DFT results

| Compound | Space group | System | Theory | Volume [A^3/atom] | experiment |
|---|---|---|---|---|---|
| AsCaPt | P-6m2 | - | r2SCAN meta-GGA | 21 | - |
| Pt3W | P4/mmm | - | EAM (force field) | 16 | - |
| InAl3As4 | P3m1 | - | PET-OMAD-S (machine-learned potential) | 24 | - |
| ordered In0.25Ga0.25Al0.5Sb0.25As0.75 | Cm | - | PET-OMat-S (machine-learned potential) | 27 | - |
| BeCdS4Zn2 | I-42m | - | HSE06 hybrid DFT | 19 | - |
| AlTiZn | Immm | - | r2SCAN meta-GGA | 15 | - |
| Al3As2N | Cmc2_1 | - | DFT-LDA | 17 | - |
| Se4TeW | P2/m | - | rVV10 | 26 | - |
| InO12Sc6Y | R-3 | - | HSEsol | 12 | - |
| CdHg3Se4 | Pm-3m | - | HSE03 | 23 | - |
| Na2PbS3SeTh | Pm | - | SevenNet-0 (machine-learned potential) | 26 | - |
| Ca2HfO6Sn | C2/m | - | r2SCAN+rVV10 | 13 | - |
| MoS4Te | P2/m | biaxial ε∥ = +2%, (100) plane | r2SCAN+rVV10 | 23 | - |
| Be4OSe3 | P-43m | - | AM05 | 14 | - |
| chalcopyrite AgSe2Tl | - | - | HSE06 hybrid DFT | 29 | AgSe2Tl (P-31m): volume 28.01 Å³/atom (diffraction) |
| ordered Sn0.2Ge0.4Si0.4 | Imm2 | - | HSE06 hybrid DFT | 24 | - |
| Zr3Ti3Ga2P | P-62m | - | HSE06 hybrid DFT | 18 | - |
| ordered ZnS0.75Te0.25 | R3m | -3% uniaxial strain parallel to [0001] | vdW-DF3-opt2 | 21 | - |
| Ca6S8Zr | Fm-3m | - | r2SCAN meta-GGA | 24 | - |
| CoCu2Pd2 | P3m1 | at 16 GPa | MACE-MPA-0 (machine-learned potential) | 13 | - |
| 10H-zinc sulphide | P6_3mc | biaxial ε∥ = +1.5%, (11-20) plane | r2SCAN meta-GGA | 20 | unstrained ZnS (10-layer polytype, P63mc): volume 19.76 Å³/atom (diffraction) |
| AtH4N | Imm2 | biaxial ε∥ = +2%, (001) plane | r2SCAN meta-GGA | 18 | - |
| PRu2SiSr | I4mm | - | DFT (PBEsol) | 17 | - |
| BrIS2V | P-1 | - | r2SCAN+D3(BJ) | 25 | - |
| IrNi | R-3m | - | DFT (PBEsol) | 12 | - |
| PdAuCuSn | P-1 | - | DFT (PBEsol) | 16 | - |
| InOSr3 | Pm-3m | biaxial ε∥ = -1%, (001) plane | DFT (PBEsol) | 27 | - |
| half-Heusler CoSbV | - | at 2.5 GPa | DFT (PBEsol) | 16 | - |
| ordered W0.5Mo0.5Si0.5Ge1.5 | Cm | -1% uniaxial strain parallel to [100] | DFT (PBEsol) | 14 | - |
| As2Ga4NSb | I-42m | - | PET-OMat-S (machine-learned potential) | 21 | - |
| CaCoO8S2 | C2/m | - | MACE-MPA-0 (machine-learned potential) | 13 | - |
| beta-CCuNS | R3m | - | DFT (PBEsol) | 17 | CCuNS (Pbca): volume 16.53 Å³/atom (diffraction) |